BAlAsSb [R3m] by GGA-PBE → mean atomic volume 21.1 Å3/atom
SnTa4Se10 [R3m, No. 160] by PBE+D3(BJ) → mean atomic volume 21.9 Å3/atom
Ni2CoSi6 [Immm, No. 71], -1.6% biaxial strain in the (001) plane by DFT-LDA → mean atomic volume 12.3 Å3/atom
Cd3CSe [Pmmm, No. 47] by GGA-PBE → mean atomic volume 22.0 Å3/atom
Ge3C [P-3m1, No. 164] by PET-MAD-S 1.6 (machine-learned potential) → mean atomic volume 18.7 Å3/atom
ordered CdTe0.75Se0.25 [P-43m, No. 215], +3% biaxial strain in the (111) plane by DFT-LDA → mean atomic volume 32.7 Å3/atom
GaSb-I by TPSS → mean atomic volume 29.4 Å3/atom
ordered Mg0.75Zn0.25S [C2/m, No. 12] by r²SCAN → mean atomic volume 17.2 Å3/atom
B3PAs2 [Imm2], +0.8% biaxial strain in the (100) plane by GFN1-xTB (tight binding) → mean atomic volume 12.9 Å3/atom
TaHfW2N4 [Cm] by r²SCAN → mean atomic volume 10.7 Å3/atom
rock salt SrSe [Fm-3m, No. 225], at 2 GPa by CHGNet 0.3.0+D3(BJ) (machine-learned potential) → mean atomic volume 28.8 Å3/atom; vs experiment: SrSe (Fm-3m) at ambient pressure: volume = 30.23 Å³/atom (diffraction)
CaF2-type NiSi2, -1% biaxial strain in the (001) plane by GFN1-xTB (tight binding) → mean atomic volume 15.0 Å3/atom; vs experiment: unstrained NiSi2 (Fm-3m): volume = 13.17 Å³/atom (diffraction)
PI3 [R-3, No. 148], at 4 GPa by CHGNet 0.3.0+D3(BJ) (machine-learned potential) → mean atomic volume 29.4 Å3/atom
GeSiN2O [P21] by r²SCAN → mean atomic volume 12.8 Å3/atom
ordered In0.5Ga0.5N [I-42d, No. 122] by DFT-LDA → mean atomic volume 13.1 Å3/atom
BaAg2Se2 [P-3m1] by GGA-PBEsol → mean atomic volume 25.5 Å3/atom
AlB7P8 [Pmm2, No. 25] by r2SCAN+D3(BJ) → mean atomic volume 16.9 Å3/atom
LaInSc2O6 [R3] by RPBE → mean atomic volume 15.0 Å3/atom
CrWN2 [P-6m2] by GGA-PBE (remark: not the ground state) → mean atomic volume 9.5 Å3/atom
Pb2AlPd3Br2 [Imm2, No. 44] by DFT-LDA → mean atomic volume 22.4 Å3/atom
ZnO [F-43m] by PBE+D3 → mean atomic volume 12.2 Å3/atom; vs experiment: ZnO (P63mc): volume = 11.90 Å³/atom (293 K, diffraction)
Au4Ru [R-3m, No. 166], +0.75% biaxial strain in the (0001) plane by GGA-PBE → mean atomic volume 17.2 Å3/atom
fluorite-type PbF2 by GGA-PBE → mean atomic volume 17.9 Å3/atom; vs experiment: volume = 17.46 Å³/atom (diffraction)
NbAs [I41md, No. 109] by GGA-PBEsol → mean atomic volume 17.1 Å3/atom; vs experiment: volume = 17.39 Å³/atom (diffraction)